Computed values

PBEsol gives the (11-20) surface of Mg2CdZnS4 [R-3m] (9.2 Å film) a theoretical band gap of 0.8 eV.
HSE06 gives a sheet of 2H-WSSe [P63mc] (3 layers) a theoretical smallest direct gap of 0.940 eV. Experimentally, WSSe (alloy, P63/mmc) has an optical gap of 1.77 eV (1 layer, micro-photoluminescence peak).
r²SCAN+SOC gives Na3BaSr2P3 (sodium barium strontium phosphide) [No. 38] a volume of 26 Å³ per atom.
PBEsol predicts that the (11-20) facet of AgCu2Sn intermetallic [No. 187] (film 6.1 angstroms in thickness) has a theoretical band gap of 0.0 eV.
PBE predicts that ordered LiFeP0.5As0.5 [No. 99] has a density of states within about 0.4 eV of the Fermi level of 0.532 states/eV per atom.
optB86b-vdW gives the (100) surface of Co4Pd3 [C2/m] (15.6 Å film) a net magnetic moment of 1.2 μB per atom.
PBE gives a free-standing 2D crystal of HfS2SeSn2Te3 a work function of 5.5 eV.
PBE gives the C54-titanium disilicide (001) surface (film 8.6 angstroms in thickness) a surface energy of 1.9 J/m².